DFT results

TiNbAlC (space group P-6m2, No. 187) by WC -> DOS within ~0.2 eV of E_F 0.343 states/eV per atom
SrBiO2Cl (space group Cmcm) by PET-MAD-S 1.6 (machine-learned potential) -> compression modulus 45 GPa
AuCuGa2O4 (space group P-6m2, No. 187), at 9 GPa by r²SCAN -> calculated minimum direct band gap 2.056 eV
BaSrRuO4 (space group I4mm), -3% biaxial strain in the (001) plane by PBEsol -> DOS within ~0.2 eV of E_F 0.418 states/eV per atom, energy difference ΔE with respect to the unstrained lattice 29.10 meV/atom, average in-plane stress (σ_xx + σ_yy)/2 (tensile > 0) -11.94 GPa
CuNiSeTe (space group R3m, No. 160), at 4 GPa by PBEsol -> relative volume change -3.445 %
Hf2TiN3 (space group C2/m, No. 12), C2/m ordered phase by PBE -> calculated electronic band gap 0.0 eV
Ga3Al2P5 (space group I-4m2), on the lattice of Ga3Al2As5 by PBE -> harmonic mean of the directional hole effective masses 0.192 m_e
NbW3Se5Te3 (space group Cm, No. 8), under biaxial strain of +2% in the (100) plane by rev-vdW-DF2 -> energy difference ΔE with respect to the unstrained lattice 9.942 meV/atom, average in-plane stress (σ_xx + σ_yy)/2 (tensile > 0) 3.316 GPa
ferroelectric lithium tantalate, under biaxial strain of -2.4% in the (11-20) plane by PBEsol -> cell volume per atom 10 Å^3/atom [observed: unstrained LiTaO3 (R3c): volume 10.56 Å³/atom (diffraction)]
InGa3As3Sb (space group Pmm2) by PBE -> enthalpy of formation -0.2 eV per atom
IrCo (space group R-3m), +2.4% uniaxial strain along [0001] by PBE -> calculated electronic band gap 0.0 eV
Pb3HfZrTiO9 (space group P3m1), +2% biaxial strain in the (0001) plane, other dimensions held by PBE0 -> calculated electronic band gap 4.8 eV
ordered W0.75Mo0.25O3 (space group Pmmm, No. 47) by PBE -> cell volume per atom 14 Å^3/atom
VNbCN (space group R3m, No. 160), (0001)-plane biaxial strain: -2.4%, cell clamped out of plane by PBE+D2 -> calculated electronic band gap 0.0 eV
Ni6GeSi2 (space group P-62m, No. 189) by MACE-MPA-0 (machine-learned potential) -> compression modulus 193 GPa
ordered SnZr0.5Ti0.5O3 (space group P4mm, No. 99) by SCAN -> calculated electronic band gap 1.9 eV